## B4 Nd1 (P4/mbm)
optB88-vdW results
volume per atom: 10.8 Å^3/atom
observed: volume 10.56 Å³/atom (diffraction)

## Ga1 S8 V4 (F-43m)
PBE+D3 results
volume per atom: 16.7 Å^3/atom
observed: volume 17.34 Å³/atom (diffraction)

## C15 YFe2 (Fd-3m)
optB86b-vdW results
volume per atom: 15.4 Å^3/atom

## Cs2 Ge3 Se8 Zn1 (P212121)
HSE results
volume per atom: 33.5 Å^3/atom
observed: volume 30.14 Å³/atom (293 K, diffraction)

## chalcopyrite CuAlSe2 (I-42d)
BLYP results
volume per atom: 23.5 Å^3/atom
observed: volume 21.54 Å³/atom (diffraction)

## rock-salt MnO (Fm-3m)
PBE+U results
volume per atom: 11.5 Å^3/atom
observed: volume 10.97 Å³/atom (diffraction)

## F5 Mo1 (C2/m)
BLYP results
remark: it relaxed far from the starting structure
volume per atom: 61.0 Å^3/atom
observed: volume 14.65 Å³/atom (diffraction)

## thiospinel MnCr2S4
rev-vdW-DF2 results
volume per atom: 17.7 Å^3/atom
observed: volume 18.45 Å³/atom (diffraction)